Simulation summary

Formula	Symmetry	System	Method	Remark	Result	measured
rhombohedral Si2C3	#160	at 6 GPa	r²SCAN+rVV10	-	near-Fermi-level density of states (DOS, window half-width ≈ 0.2 eV) 0.120 states/eV per atom	-
HfNi12Ga3	P4/mmm	+2% biaxial strain in the (001) plane	r²SCAN	doubtful	near-Fermi-level density of states (DOS, window half-width ≈ 0.4 eV) 0.625 states/eV per atom; spin polarisation in the vicinity of the Fermi level -43.82 %; energy relative to the unstrained structure 7.026 meV/atom; direction-averaged in-plane stress σip (positive for tension) 4.340 GPa	-
orthorhombic SnTeO4	#62	-	PBE	-	average electron effective mass 1.00 m0	-
trigonal YLuO3	#156	biaxial ε∥ = +1%, (11-20) plane	PBE	-	a 3.636 Å; unit-cell edge length c 5.892 Å; ρ 7.751 g cm⁻³; mean NN distance 2.247 Å; minimum first-shell coordination distance d_min of O 2.153 Å; longest O–neighbour distance in the first coordination sphere 2.623 Å	-
orthorhombic GaAlNP	#25	biaxial ε∥ = +1%, (001) plane	PBE	doubtful	near-Fermi-level density of states (DOS, window half-width ≈ 0.2 eV) 0.026 states/eV per atom	-
trigonal TaSn4S10	#164	-1.6% [1-100] uniaxial strain	LDA	-	near-Fermi-level density of states (DOS, window half-width ≈ 0.4 eV) 0.166 states/eV per atom	-
monoclinic Mg5ZnS6	#12	+1% [100] uniaxial strain	SevenNet-0 (machine-learned potential)	-	mean atomic volume 17.7 A^3/atom	-
hexagonal ordered In0.5Ga0.5Se	#187	-	revPBE+D3(BJ)	-	formation enthalpy -0.51 eV/atom	-
Mg3Cd	Pm-3m	+0.8% uniaxial strain along [001]	CHGNet 0.3.0 (machine-learned potential)	-	energy relative to the unstrained structure 0.055 meV/atom; σ (uniaxial, tension positive) 0.107 GPa	-
rhombohedral GaAlO3	#155	+1.2% [0001] uniaxial strain	HSE06@PBE	-	calculated bandgap 5.42 eV	GaAlO3 (alloy, R-3c): band gap 6.45 eV (film, XPS energy-loss onset)
NiAs-type molybdenum mononitride	-	-	PBE	-	near-Fermi-level density of states (DOS, window half-width ≈ 0.2 eV) 0.463 states/eV per atom; average Fermi velocity 6.995 10⁵ m/s	-
monoclinic ordered Sc0.25In0.25Ga0.5N	#6	+1.5% [100] uniaxial strain	PBE	-	a 5.454 Å; length of lattice vector b 3.361 Å; unit-cell edge length c 5.906 Å; ρ 5.449 g cm⁻³; mean NN distance 2.012 Å; minimum first-shell coordination distance d_min of Ga 1.959 Å	-